Simulation summary

When BaHgGe (space group P63/mmc) is calculated with r2SCAN, the mass per unit volume is 7.467 g/cm³, the average nearest-neighbor distance ⟨d_NN⟩ is 3.016 Å, the lattice constant a is 4.707 Å, the lattice parameter c is 9.514 Å and the average distance from the Ge site to its 3 nearest neighbors is 2.718 Å. We ran PBEsol on CrZr2TiN4 (space group R3m, no. 160) and found that its mass per unit volume is 6.828 g/cm³, its average nearest-neighbor distance ⟨d_NN⟩ is 2.156 Å, its lattice constant a is 3.108 Å, its lattice parameter c is 29.50 Å and its average distance from the Zr site to its 6 nearest neighbors is 2.245 Å. We ran r2SCAN on GaIn3Ca2B4O14 (space group R3, no. 146) and found that its mass per unit volume is 3.428 g/cm³, its average nearest-neighbor distance ⟨d_NN⟩ is 1.584 Å, its lattice constant a is 5.014 Å, its lattice parameter c is 50.83 Å and its average distance from the In site to its 4 nearest neighbors is 2.046 Å. We ran HSE06 on Ni3Sr2O8 (space group C2/m, no. 12) and found that its mass per unit volume is 5.120 g/cm³, its average nearest-neighbor distance ⟨d_NN⟩ is 1.930 Å, its lattice constant a is 11.51 Å, its b-axis length is 5.785 Å, its lattice parameter c is 4.941 Å and its lattice angle β of the conventional cell is 109.1 °. We ran r²SCAN+D3(BJ) on VSeTe (space group P-3m1) and found that its mass per unit volume is 6.214 g/cm³, its average nearest-neighbor distance ⟨d_NN⟩ is 2.601 Å, its lattice constant a is 3.470 Å, its lattice parameter c is 26.40 Å and its average distance from the V site to its 6 nearest neighbors is 2.601 Å. We ran HSE06 on BaSeBr (space group Immm, no. 71) and found that its mass per unit volume is 4.414 g/cm³, its average nearest-neighbor distance ⟨d_NN⟩ is 2.982 Å, its lattice constant a is 4.638 Å, its b-axis length is 6.218 Å, its lattice parameter c is 15.46 Å and its mean distance between the Se site and its first-shell neighbors is 2.389 Å. When HfS2 (space group P63/mmc, no. 194) is calculated with r²SCAN+D3(BJ), the mass per unit volume is 6.077 g/cm³, the average nearest-neighbor distance ⟨d_NN⟩ is 2.554 Å, the lattice constant a is 3.514 Å, the lattice parameter c is 12.40 Å and the average distance from the Hf site to its 6 nearest neighbors is 2.554 Å. In experiments on HfS2 (hexagonal, P-3m1), the density is 6.03 g/cm³ (theoretical density). When cubic Mg2Ge is calculated with r2SCAN, the mass per unit volume is 3.138 g/cm³, the average nearest-neighbor distance ⟨d_NN⟩ is 2.752 Å, the lattice constant a is 6.355 Å and the average distance from the Ge site to its 8 nearest neighbors is 2.752 Å. As measured, it has a density of 3.09 g/cm³ (298 K) and a = 6.38 Å (antifluorite, 298 K). When Al2Co4RuCr (space group R-3m, no. 166) is calculated with r2SCAN, the mass per unit volume is 7.731 g/cm³, the average nearest-neighbor distance ⟨d_NN⟩ is 2.465 Å, the lattice constant a is 4.065 Å, the lattice parameter c is 19.93 Å and the average distance from the Ru site to its 8 nearest neighbors is 2.491 Å. When Hf2ScRbO6 (space group P4/mmm, no. 123) is calculated with PBEsol, the mass per unit volume is 6.597 g/cm³, the average nearest-neighbor distance ⟨d_NN⟩ is 2.112 Å, the lattice constant a is 6.019 Å, the lattice parameter c is 4.054 Å and the average distance from the Sc site to its 4 nearest neighbors is 2.000 Å. We ran r2SCAN on PtIrBa2S6 (space group Fm-3m, no. 225) and found that its mass per unit volume is 6.376 g/cm³, its average nearest-neighbor distance ⟨d_NN⟩ is 2.596 Å, its lattice constant a is 9.619 Å and its average distance from the S site to its 2 nearest neighbors is 2.405 Å. We ran PBEsol on SrTiF6 (space group R-3m) and found that its mass per unit volume is 4.027 g/cm³, its average nearest-neighbor distance ⟨d_NN⟩ is 1.963 Å, its lattice constant a is 7.151 Å, its lattice parameter c is 6.968 Å and its average distance from the Ti site to its 6 nearest neighbors is 1.866 Å. When Au2GeSe3 (space group Cm, no. 8) is calculated with PBEsol, the mass per unit volume is 8.107 g/cm³, the average nearest-neighbor distance ⟨d_NN⟩ is 2.473 Å, the lattice constant a is 6.950 Å, the b-axis length is 12.22 Å, the lattice parameter c is 6.843 Å and the lattice angle β of the conventional cell is 97.41 °. We ran HSE06 on Al2MgSe4 (space group I-42m, no. 121) and found that its mass per unit volume is 3.700 g/cm³ and its average nearest-neighbor distance ⟨d_NN⟩ is 2.431 Å. We ran r2SCAN on Ga5Al3Ca2 (space group Amm2, no. 38) and found that its mass per unit volume is 4.142 g/cm³, its average nearest-neighbor distance ⟨d_NN⟩ is 2.705 Å, its lattice constant a is 6.172 Å, its b-axis length is 6.171 Å and its lattice parameter c is 10.73 Å. When Mo8Nb2Ta (space group C2/m, no. 12) is calculated with r2SCAN, the mass per unit volume is 10.57 g/cm³, the average nearest-neighbor distance ⟨d_NN⟩ is 2.724 Å, the lattice constant a is 13.16 Å, the b-axis length is 4.501 Å, the lattice parameter c is 6.960 Å and the lattice angle β of the conventional cell is 120.2 °. We ran PBEsol on MoLa4SbSe2 (space group P2/m, no. 10) and found that its mass per unit volume is 6.566 g/cm³, its average nearest-neighbor distance ⟨d_NN⟩ is 2.960 Å, its lattice constant a is 7.650 Å, its b-axis length is 4.199 Å, its lattice parameter c is 7.698 Å and its lattice angle β of the conventional cell is 107.7 °. When Mo2STe3 (space group Pm, no. 6) is calculated with r²SCAN+rVV10, the mass per unit volume is 6.895 g/cm³, the average nearest-neighbor distance ⟨d_NN⟩ is 2.585 Å, the lattice constant a is 6.299 Å, the b-axis length is 3.378 Å, the lattice parameter c is 6.867 Å and the lattice angle β of the conventional cell is 90.87 °. We ran r2SCAN on Ba2Pd3SiZn4 (space group C222) and found that its mass per unit volume is 7.042 g/cm³, its average nearest-neighbor distance ⟨d_NN⟩ is 2.710 Å, its lattice constant a is 6.267 Å, its b-axis length is 10.37 Å, its lattice parameter c is 6.412 Å and its average distance from the Si site to its 4 nearest neighbors is 2.520 Å. We ran HSE06 on CdBaNaSb (space group F-43m, no. 216) and found that its mass per unit volume is 4.948 g/cm³, its average nearest-neighbor distance ⟨d_NN⟩ is 3.503 Å, its lattice constant a is 8.090 Å and its average distance from the Cd site to its 8 nearest neighbors is 3.503 Å. We ran PBEsol on USAs (space group P4/nmm, no. 129) and found that its mass per unit volume is 10.00 g/cm³, its average nearest-neighbor distance ⟨d_NN⟩ is 2.721 Å, its lattice constant a is 3.801 Å, its lattice parameter c is 7.932 Å and its average distance from the S site to its 5 nearest neighbors is 2.739 Å. In experiments on USAs (P4/nmm), the density is 9.326 g/cm³ (PbFCl type, X-ray diffraction) and a = 3.874, c = 8.158 Å (diffraction). When In2Ga5PBi6 (space group R3m) is calculated with r2SCAN, the mass per unit volume is 6.889 g/cm³, the average nearest-neighbor distance ⟨d_NN⟩ is 2.704 Å, the lattice constant a is 4.484 Å, the lattice parameter c is 77.36 Å and the average distance from the Bi site to its 4 nearest neighbors is 2.786 Å. When PbCo2Mn (space group Fm-3m, no. 225) (+0.75% uniaxial strain parallel to [001]) is calculated with PBEsol, the mass per unit volume is 11.65 g/cm³, the average nearest-neighbor distance ⟨d_NN⟩ is 2.601 Å, the shortest Co–neighbor distance in the first coordination shell is 2.601 Å, the first-shell Co bond distance (max.) is 2.601 Å and the avg. transverse strain ε_T is -0.294 %. We ran PBEsol on BiTaNa2S6 (space group R-3, no. 148) and found that its mass per unit volume is 4.575 g/cm³, its average nearest-neighbor distance ⟨d_NN⟩ is 2.509 Å, its lattice constant a is 6.904 Å, its lattice parameter c is 16.57 Å and its average distance from the S site to its 3 nearest neighbors is 2.619 Å. We ran r2SCAN on Ag3Cu2Sc3 (space group P-62m, no. 189) and found that its mass per unit volume is 6.761 g/cm³, its average nearest-neighbor distance ⟨d_NN⟩ is 2.727 Å, its lattice constant a is 7.060 Å, its lattice parameter c is 3.332 Å and its average distance from the Cu site to its 9 nearest neighbors is 2.725 Å. When Zn6SSeTe4 (space group Cm, no. 8) is calculated with HSE06, the mass per unit volume is 5.093 g/cm³, the average nearest-neighbor distance ⟨d_NN⟩ is 2.509 Å, the lattice constant a is 16.40 Å, the b-axis length is 4.286 Å, the lattice parameter c is 9.756 Å and the lattice angle β of the conventional cell is 105.5 °. When Cu (space group R-3m) is calculated with r2SCAN, the mass per unit volume is 9.224 g/cm³, the average nearest-neighbor distance ⟨d_NN⟩ is 2.521 Å, the lattice constant a is 2.521 Å, the lattice parameter c is 18.70 Å and the average distance from the Cu site to its 12 nearest neighbors is 2.529 Å. In the lab, Cu (fcc, Fm-3m) shows a density of 8890 kg/m³, or 8.89 g/cm³. We ran r2SCAN on VTiO4 (space group I-4m2, no. 119) and found that its mass per unit volume is 4.062 g/cm³, its average nearest-neighbor distance ⟨d_NN⟩ is 1.917 Å, its lattice constant a is 3.753 Å, its lattice parameter c is 9.448 Å and its average distance from the V site to its 6 nearest neighbors is 1.920 Å. When MgCdHg2Se4 (space group P3m1) (P3m1 order with 30% unlike pairs) is calculated with HSE06, the mass per unit volume is 6.191 g/cm³, the average nearest-neighbor distance ⟨d_NN⟩ is 2.637 Å, the lattice constant a is 4.333 Å and the lattice parameter c is 28.16 Å. When VTiHf2O8 (space group C2/m, no. 12) is calculated with r2SCAN, the mass per unit volume is 7.165 g/cm³, the average nearest-neighbor distance ⟨d_NN⟩ is 1.965 Å, the lattice constant a is 9.331 Å, the b-axis length is 6.217 Å, the lattice parameter c is 4.665 Å and the lattice angle β of the conventional cell is 90.79 °. We ran r2SCAN on GaMg2O4 (space group I4/mmm, no. 139) and found that its mass per unit volume is 4.026 g/cm³, its average nearest-neighbor distance ⟨d_NN⟩ is 1.894 Å, its lattice constant a is 3.779 Å, its lattice parameter c is 10.53 Å and its average distance from the Ga site to its 6 nearest neighbors is 1.908 Å. When RaSr2PdO5 (space group Immm) is calculated with r2SCAN, the mass per unit volume is 6.921 g/cm³, the average nearest-neighbor distance ⟨d_NN⟩ is 2.238 Å, the lattice constant a is 3.989 Å, the b-axis length is 6.031 Å, the lattice parameter c is 11.72 Å and the average distance from the Ra site to its 10 nearest neighbors is 2.987 Å.